Calculated properties

crystal	space group	case	observed	functional	remark	computed VBM–CBM gap [eV]
strontium thioaluminate (SrAl₂S₄)	#97	-0.8% biaxial strain in the (110) plane	-	GW (G₀W₀@r²SCAN)	-	5.72
HgCd₄S₃Te₂	#160	+4.5% shear strain between [11-20] and [1-100]	-	DFT (PBEsol)	-	0.00
Y₃Si₂N₃O₄	#119	on the lattice of La3Si2N3O4	-	HSE06 hybrid DFT	-	2.48
Y2CF2	P-3m1	-	-	HSE06 hybrid DFT	-	1.97
IrRuMoMg	#216	-	-	DFT-LDA	-	0.00
TiZr₂TaN₄	#65	-	-	optB88-vdW	-	0.00
Al₄InAsSb₄	#160	+1.5% uniaxial strain along [11-20], other dimensions held	-	HSE06 hybrid DFT	-	0.46
Bi₂Ba₂O₅	#14	-	-	r2SCAN meta-GGA	-	2.34
magnesium orthovanadate (Mg₃V₂O₈)	#64	+1% biaxial strain in the (001) plane, other dimensions held	unstrained Mg3V2O8 (Cmce): optical gap 3.85 eV (fundamental absorption boundary, optical absorption)	DD-RSH-CAM	-	6.93
strontium orthoplumbate (Sr₂PbO₄)	#64	on the lattice of Sr2SnO4	Sr2PbO4 (Pbam): optical gap 1.75 eV (roughly, at room temperature, by diffuse reflectance, on a powder)	r2SCAN meta-GGA	-	2.15
AlSiP	#156	-1.5% biaxial strain in the (0001) plane	-	GW (G₀W₀@PBE)	-	1.46
ZnCaGeH	#129	-	-	rev-vdW-DF2	-	0.00
NiPtGeSi	#25	at 2.5 GPa	-	HSE06 hybrid DFT	-	0.00
Al₂Cu₂Ag₂ZrHf	#115	-	-	HSE06 hybrid DFT	-	0.00
BeCdGeTe4	I-4	-	-	HSE06 hybrid DFT	-	1.14
In₃SbP₃As	#38	-	-	GAM	doubtful: it relaxed to a cell whose proportions differ from the given one's by over 8%	0.00